Calculated properties

| Compound | Symmetry | System | Functional | Remark | Result | measured |
|---|---|---|---|---|---|---|
| GeMgO$_{3}$ | R32 | neutral O self-interstitial (O$_\text{i}$), 40-atom cell | PBEsol | - | calculated widest gap near the Fermi level 2.947 eV; calculated gap between filled and empty levels 2.947 eV | undoped GeMgO3 (Pbca): optical gap 5.68 eV (polycrystal, 295 K, diffuse reflectance) |
| S$_{3}$SeW$_{2}$ | P3m1 | neutral missing S atom (v$_\text{S}$) (site 1 of 3), 24-atom cell | HSE06@PBE | - | calculated widest gap near the Fermi level 0.779 eV; calculated gap between filled and empty levels 0.779 eV | - |
| AsB$_{3}$P$_{2}$ | Imm2 | S-on-As substitution (S$_\text{As}$), 1 in 5 | GFN1-xTB (tight binding) | - | calculated widest gap near the Fermi level 1.901 eV; calculated gap between filled and empty levels 0.000 eV | - |
| GaS | - | Te-on-S substitution (Te$_\text{S}$) in a sheet, 1 in 18 | HSE06 | - | calculated widest gap near the Fermi level 3.187 eV; calculated gap between filled and empty levels 3.187 eV | - |
| SnSi2Ge3 | Cm | neutral H interstitial, 36-atom cell | r2SCAN | - | calculated widest gap near the Fermi level 0.433 eV; calculated gap between filled and empty levels 0.000 eV | - |
| SSeW | P$\bar{6}$m2 | - | PBE0 | - | calculated widest gap near the Fermi level 2.116 eV; calculated gap between filled and empty levels 2.116 eV | SSeW (P3m1): optical gap 1.84 eV (film, 1 layer, photoluminescence band centre) |
| BBe$_{2}$CsF$_{2}$O$_{3}$ | R32 | - | HSE06@PBE | - | calculated widest gap near the Fermi level 7.663 eV; calculated gap between filled and empty levels 7.663 eV | optical gap 8.23 eV (UV absorption edge) |
| Ag2O3 | Fdd2 | neutral O vacancy (2-fold site), 30-atom cell | PBEsol | - | calculated widest gap near the Fermi level 0.360 eV; calculated gap between filled and empty levels 0.360 eV | - |
| O$_{4}$SiZr | Imm2 | neutral missing O atom (v$_\text{O}$) (site 2 of 4), 36-atom cell | RPBE | - | calculated widest gap near the Fermi level 4.327 eV; calculated gap between filled and empty levels 4.327 eV | undoped O4SiZr (body-centred tetragonal, I41/amd): band gap 6.5 eV (approximate) |
| sulvanite-type Cu$_{3}$S$_{4}$Ta | - | Cl-on-S substitution (Cl$_\text{S}$), 6.25% Cl | PBEsol | - | calculated widest gap near the Fermi level 1.605 eV; calculated gap between filled and empty levels 0.000 eV | undoped Cu3S4Ta (P-43m): optical gap 2.7 eV (at an unstated temperature, by optical absorption) |
| HfSnS4 | P-3m1 | - | PBE+D3(BJ) | - | calculated widest gap near the Fermi level 0.888 eV; calculated gap between filled and empty levels 0.888 eV | - |
| O$_{8}$Si$_{3}$Sn | C2/m | neutral missing O atom (v$_\text{O}$) (next to 2 Si and 1 Sn), 48-atom cell | vdW-DF-cx | - | calculated widest gap near the Fermi level 3.287 eV; calculated gap between filled and empty levels 3.287 eV | - |
| InN$_{4}$Sc$_{2}$Y | R$\bar{3}$m | neutral In on the Sc site (In$_\text{Sc}$), 32-atom cell | HSE06 | - | calculated widest gap near the Fermi level 1.901 eV; calculated gap between filled and empty levels 1.901 eV | - |
| C$_{5}$Si$_{4}$Sn | P3m1 | neutral missing Si atom (v$_\text{Si}$) (site 3 of 4), 30-atom cell | PBE | doubtful: the moment doesn't fit the electron count, so bands are partly filled on this k-mesh | calculated widest gap near the Fermi level 0.300 eV; calculated gap between filled and empty levels 0.000 eV | - |
| Mo$_{2}$S$_{7}$TeW$_{2}$ | P3m1 | - | PBE0 | - | calculated widest gap near the Fermi level 1.081 eV; calculated gap between filled and empty levels 1.081 eV | - |
| GaN$_{3}$ScY | P3m1 | Ge-on-Ga substitution (Ge$_\text{Ga}$) (site 1 of 2), 16.7% Ge | r2SCAN | - | calculated widest gap near the Fermi level 1.011 eV; calculated gap between filled and empty levels 0.000 eV | - |
| As$_{2}$Ga$_{3}$P | Cm | Cd-on-Ga substitution (Cd$_\text{Ga}$) (site 3 of 4), 16.7% Cd | SCAN | - | calculated widest gap near the Fermi level 0.661 eV; calculated gap between filled and empty levels 0.000 eV | - |
| GaB5As6 | Cm | Si substituting for As (site 5 of 6), 1 in 18 | PBE | - | calculated widest gap near the Fermi level 0.289 eV; calculated gap between filled and empty levels 0.000 eV | - |
| InN$_{2}$Sc | R$\bar{3}$m | - | AM05 | - | calculated widest gap near the Fermi level 1.828 eV; calculated gap between filled and empty levels 1.828 eV | - |
| MoTe$_{4}$W | P$\bar{6}$m2 | neutral missing Te atom (v$_\text{Te}$) (next to 3 W), 24-atom cell | rev-vdW-DF2 | - | calculated widest gap near the Fermi level 0.247 eV; calculated gap between filled and empty levels 0.247 eV | - |
| Cd5ZnSe6 | R3 | - | PBE | - | calculated widest gap near the Fermi level 0.596 eV; calculated gap between filled and empty levels 0.596 eV | - |
| Mg$_{7}$O$_{8}$Zn | Cmmm | neutral missing Mg atom (v$_\text{Mg}$) (site 3 of 4), 64-atom cell | WC | - | calculated widest gap near the Fermi level 3.678 eV; calculated gap between filled and empty levels 0.000 eV | - |
| Ba$_{2}$LaNbO$_{6}$ | C2/m | - | PBEsol0 | - | calculated widest gap near the Fermi level 5.235 eV; calculated gap between filled and empty levels 5.235 eV | - |
| Al3PAs2 | P3m1 | under +1.2% of biaxial strain in the (0001) plane ({111} on the underlying cubic axes) | PBEsol | - | calculated widest gap near the Fermi level 1.286 eV; calculated gap between filled and empty levels 1.286 eV | - |
| ZrNI | R-3m | - | HSE06 | - | calculated widest gap near the Fermi level 1.558 eV; calculated gap between filled and empty levels 1.558 eV | - |
| CdCr$_{2}$Se$_{4}$ | I4$_{1}$/amd | In-on-Cd substitution (In$_\text{Cd}$), 1 in 4 | r2SCAN | doubtful: the moment doesn't fit the electron count, so bands are partly filled on this k-mesh | calculated widest gap near the Fermi level 0.659 eV; calculated gap between filled and empty levels 0.000 eV | undoped CdCr2Se4 (Fd-3m): band gap 1.16 eV (20 K) |
| SrCaAu4O8 | I-4 | - | PBE+D3(BJ) | - | calculated widest gap near the Fermi level 1.718 eV; calculated gap between filled and empty levels 1.718 eV | - |
| rhombohedral GeTe | - | - | HSE06@PBE | - | calculated widest gap near the Fermi level 0.685 eV; calculated gap between filled and empty levels 0.685 eV | optical gap 0.5 eV |
| B$_{3}$N$_{2}$P | Cm | Ge-on-B substitution (Ge$_\text{B}$) (site 4 of 6), 1 in 18 | PBE+D3(BJ) | - | calculated widest gap near the Fermi level 0.515 eV; calculated gap between filled and empty levels 0.000 eV | - |
| Ga5PAs4 | Cm | neutral As vacancy (site 1 of 4), 30-atom cell | PBE | doubtful | calculated widest gap near the Fermi level 0.475 eV | GaP0.2As0.8 (alloy, F-43m): band gap 1.67 eV (polycrystal, 1e+17 carriers per cm³, 300 K, direct, electroreflectance) |
| MgO$_{6}$Zn$_{5}$ | R3 | neutral missing Zn atom (v$_\text{Zn}$) (site 2 of 3), 24-atom cell | PBE+D3(BJ) | doubtful: the moment doesn't fit the electron count, so bands are partly filled on this k-mesh | calculated widest gap near the Fermi level 1.384 eV; calculated gap between filled and empty levels 0.000 eV | - |
| GeO$_{4}$Sn | Pmn2$_{1}$ | neutral missing Sn atom (v$_\text{Sn}$), 24-atom cell | LDA | - | calculated widest gap near the Fermi level 1.097 eV; calculated gap between filled and empty levels 0.000 eV | - |